LiNCO (R3m)
functional: PET-OMAD-S (machine-learned potential)
volume per atom: 11 Å³/atom

Ti (P6/mmm)
functional: GGA-PBEsol
lattice parameter a: 4.514 angstrom
unit-cell edge length c: 2.800 angstrom
volumetric mass density: 4.825 g/cm^3
average nearest-neighbor distance ⟨dNN⟩: 2.671 angstrom
measured: a = 4.598 Å; Ti (phase not stated): density = 4510 kg/m³ (100 K)

shandite Rh3Sn2S2 (R-3m)
functional: LDA
theoretical electronic band gap: 0.0 eV

AlCMoW (P3m1)
functional: GGA-PBEsol
elastic stiffness coefficient c13: 138.3 GPa
elastic stiffness coefficient c33: 424.1 GPa
elastic stiffness coefficient c44: 175.0 GPa
polarization-averaged intraband plasma energy: 4.188 eV
Drude plasma frequency for light polarized in the basal plane: 4.745 eV
intraband plasma energy for polarisation parallel to the c axis: 2.756 eV